Calculated properties

Q: What does BEEF-vdW give for uranium nitride (UN) (Fm-3m, cubic)?
A: The energy of formation is -1.3 eV/atom.
Experimentally, it has a formation enthalpy of -294.6 kJ/mol, or -1.527 eV/atom (298 K).

Task: estimate the HSEsol result for cubic iron germanide.
Answer: energy of formation 0.1 eV/atom

Task: estimate the RPBE result for CsCl-type AlSc.
Answer: energy of formation -0.4 eV/atom

Task: estimate the HSE06+D3 result for green phase CuTm2BaO5.
Answer: energy of formation -3.0 eV/atom

Task: estimate the r2SCAN+D4 result for alpha-tin monoxide (P4/nmm, tetragonal).
Answer: energy of formation -1.4 eV/atom
In the lab, it shows a formation enthalpy of -68.4 kcal/mol (single crystal, 298 K).

Q: What does revPBE give for V4Ba2Te3O18 (C2/c, monoclinic) (remark: it relaxed far from the starting structure)?
A: The energy of formation is -2.0 eV/atom.

Q: What does HSE06 give for AuSrSi3 (I4mm, tetragonal)?
A: The energy of formation is -0.3 eV/atom.

Task: estimate the PBE0 result for long-period superstructure ε-SnCu3.
Answer: energy of formation -0.1 eV/atom
Experimentally, SnCu3 (ε) has a formation enthalpy of -33 kJ/mol (298 K).

Q: What does optB88-vdW give for GaF3 (R-3c)?
A: The energy of formation is -2.7 eV/atom.
As measured, it has a formation enthalpy of -1163 kJ/mol (298 K).

Q: What does r²SCAN give for corundum-type Ti2O3 (R-3c)?
A: The energy of formation is -3.2 eV/atom.
Experimentally, Ti2O3 (R-3c) has a formation enthalpy of -1521 kJ/mol (trigonal, 298 K).

Q: What does rVV10 give for calcite calcium carbonate (R-3c, rhombohedral)?
A: The energy of formation is -2.4 eV/atom.
In experiments on it, the formation enthalpy is -1206.9 kJ/mol, or -2.5017 eV/atom (limestone (calcite), 298.15 K).

Q: What does PBE+U give for kamiokite (Mo3Fe2O8)?
A: The energy of formation is -1.8 eV/atom.

Q: What does r2SCAN+rVV10 give for CrB-type ScSi (Cmcm)?
A: The energy of formation is -0.9 eV/atom.

Task: estimate the r2SCAN0 result for phenakite-type FLiBe.
Answer: energy of formation -3.4 eV/atom
In the lab, it shows a formation enthalpy of -2274 kJ/mol (298 K).

Q: What does revTPSS give for A15 GaMo3?
A: The energy of formation is -0.2 eV/atom.
As measured, it has a formation enthalpy of -66.4 kJ/mol (powder, high-temperature direct synthesis calorimetry).

Q: What does MS2 give for In2Ba2Se5 (Pbca, orthorhombic)?
A: The energy of formation is -1.3 eV/atom.

Task: estimate the r2SCANh result for orthorhombic chromium monoboride.
Answer: energy of formation -0.2 eV/atom
When it is measured, the formation enthalpy is -75.3 kJ/mol, or -0.39 eV/atom (298.15 K).

Task: estimate the r2SCANh result for Sn3Sc5 (P63/mcm, hexagonal).
Answer: energy of formation -0.8 eV/atom

Q: What does MS2 give for LaCsP4O12 (P21, monoclinic)?
A: The energy of formation is -2.5 eV/atom.

Task: estimate the SCAN result for zinc tungstate (ZnWO4) (P2/c, monoclinic).
Answer: energy of formation -2.1 eV/atom
Experiment gives it a formation enthalpy of -1235 kJ/mol (298 K).

Task: estimate the BLYP result for hafnium tin carbide MAX phase.
Answer: energy of formation -0.6 eV/atom

Q: What does PBE+D3 give for TmZn (Pm-3m)?
A: The energy of formation is -0.4 eV/atom.

Q: What does r2SCAN, corrected for spin-orbit coupling give for aluminum antimonide (AlSb)?
A: The energy of formation is -0.3 eV/atom.
In the lab, it shows a formation enthalpy of -50.4 kJ/mol, or -0.261 eV/atom (zincblende, 298.15 K).

Q: What does HSE06+D3 give for Magnéli phase tetravanadium heptoxide?
A: The energy of formation is -2.6 eV/atom.
In experiments on it, the formation enthalpy is -635 kcal/mol (298 K).

Task: estimate the BLYP result for CdEuGeS4 (Ama2, orthorhombic).
Answer: energy of formation -1.0 eV/atom

Task: estimate the optB86b-vdW result for beryllium hexaaluminate (BeAl6O10) (P21/c, monoclinic).
Answer: energy of formation -3.2 eV/atom
Experiment gives BeAl6O10 (phase not stated) a formation enthalpy of -5624 kJ/mol (298 K).

Task: estimate the r²SCAN result for Co3O4 (Fd-3m).
Answer: energy of formation -1.4 eV/atom
When it is measured, the formation enthalpy is -910 kJ/mol (298 K).

Q: What does LDA give for ordered In0.5Al0.5P (I-42d, tetragonal)?
A: The energy of formation is -0.4 eV/atom.

Task: estimate the HSE06+D3 result for linnaeite (tricobalt tetrasulfide).
Answer: energy of formation -0.7 eV/atom
Measurements on Co3S4 (Fd-3m) find a formation enthalpy of -359.2 kJ/mol (298 K).

Task: estimate the B3LYP result for Bi4GeTe7 (P-3m1, trigonal) (remark: it relaxed far from the starting structure).
Answer: energy of formation -0.2 eV/atom
Experimentally, it has a formation enthalpy of -231.7 kJ/mol, or -0.2001 eV/atom (298 K, EMF).

Task: estimate the vdW-DF-cx result for K2Te (Fm-3m).
Answer: energy of formation -1.0 eV/atom

Q: What does vdW-DF-cx give for celestine (SrSO4) (Pnma)?
A: The energy of formation is -2.3 eV/atom.
Measurements on SrSO4 (Pnma) find a formation enthalpy of -1453.1 kJ/mol (298 K).